First-principles data

Q: What does GGA-PBE give for CsCl-type TiZn (remark: without LO-TO splitting)?
A: The highest zone-center phonon frequency is 224 cm⁻¹.

Q: What does GGA-PBE give for Pb3 Se1 Sn1 Te3 [P4/mmm, #123] (remark: without LO-TO splitting)?
A: The highest zone-center phonon frequency is 113 cm⁻¹.

Q: What does GFN1-xTB (tight binding) give for the tin silicide SnSi11 [Cm, #8] (remark: without LO-TO splitting)?
A: The highest zone-center phonon frequency is 460 cm⁻¹.

Q: What does DFT-LDA give for the copper gallium sulfide CuGaS2 [P4/mmm, #123] (remark: without LO-TO splitting)?
A: The highest zone-center phonon frequency is 339 cm⁻¹.
Experiment gives CuGaS2 (chalcopyrite, I-42d) a highest zone-centre phonon of 372 cm⁻¹ (Raman spectroscopy).

Q: What does MACE-MPA-0 (machine-learned potential) give for Pb2ZrTiO6 [P4/mmm] (remark: without LO-TO splitting)?
A: The highest zone-center phonon frequency is 749 cm⁻¹.

Q: What does PET-MAD-S 1.6 (machine-learned potential) give for intermetallic Y2Mg3Ag5 [Amm2, #38] (remark: without LO-TO splitting)?
A: The highest zone-center phonon frequency is 298 cm⁻¹.

Task: estimate the MACE-MPA-0 (machine-learned potential) result for RuCoB2 [P21/m] (remark: doubtful: it relaxed to a cell whose proportions differ from the given one's by over 8%; without LO-TO splitting).
Answer: highest zone-center phonon frequency 645 cm⁻¹

Task: estimate the MACE-MPA-0 (machine-learned potential) result for IrCu3Al8 [C2] (remark: without LO-TO splitting).
Answer: highest zone-center phonon frequency 331 cm⁻¹

Task: estimate the MACE-MPA-0+D3(BJ) (machine-learned potential) result for As2 Ga6 P3 Sb1 [Cm, #8] (remark: without LO-TO splitting).
Answer: highest zone-center phonon frequency 355 cm⁻¹

Task: estimate the LAK result for Al2 As1 Sb1 [R3m, #160] (+2.4% (10-10) biaxial strain) (remark: without LO-TO splitting).
Answer: highest zone-center phonon frequency 339 cm⁻¹

Task: estimate the MACE-MPA-0 (machine-learned potential) result for the lead gallium niobium oxide Pb2GaNbO6 [P4/mmm, #123] (remark: without LO-TO splitting).
Answer: highest zone-center phonon frequency 673 cm⁻¹

Task: estimate the PET-OMAD-S (machine-learned potential) result for hexagonal-diamond Ge (sheared by +4.5% between the [1-100] and [0001] axes) (remark: without LO-TO splitting).
Answer: highest zone-center phonon frequency 285 cm⁻¹
Measurements on unstrained Ge (4-layer polytype, P63/mmc) find a highest zone-centre phonon of 299 cm⁻¹ (powder, Raman).

Task: estimate the PW91 result for Au4 F1 N1 [P-43m, #215] (at a pressure of 2.5 GPa) (remark: without LO-TO splitting).
Answer: highest zone-center phonon frequency 651 cm⁻¹

Task: estimate the EAM (force field) result for intermetallic Fe3CoPdAu [Amm2, #38] (remark: without LO-TO splitting).
Answer: highest zone-center phonon frequency 238 cm⁻¹

Task: estimate the GGA-PBEsol result for Fe1 Se1 Te1 [Pmn2_1, #31] (uniaxially strained by -0.75% along [010]) (remark: without LO-TO splitting).
Answer: highest zone-center phonon frequency 296 cm⁻¹

Task: estimate the PET-OMat-S (machine-learned potential) result for MnFe2CoB2 [Cm] (remark: without LO-TO splitting).
Answer: highest zone-center phonon frequency 560 cm⁻¹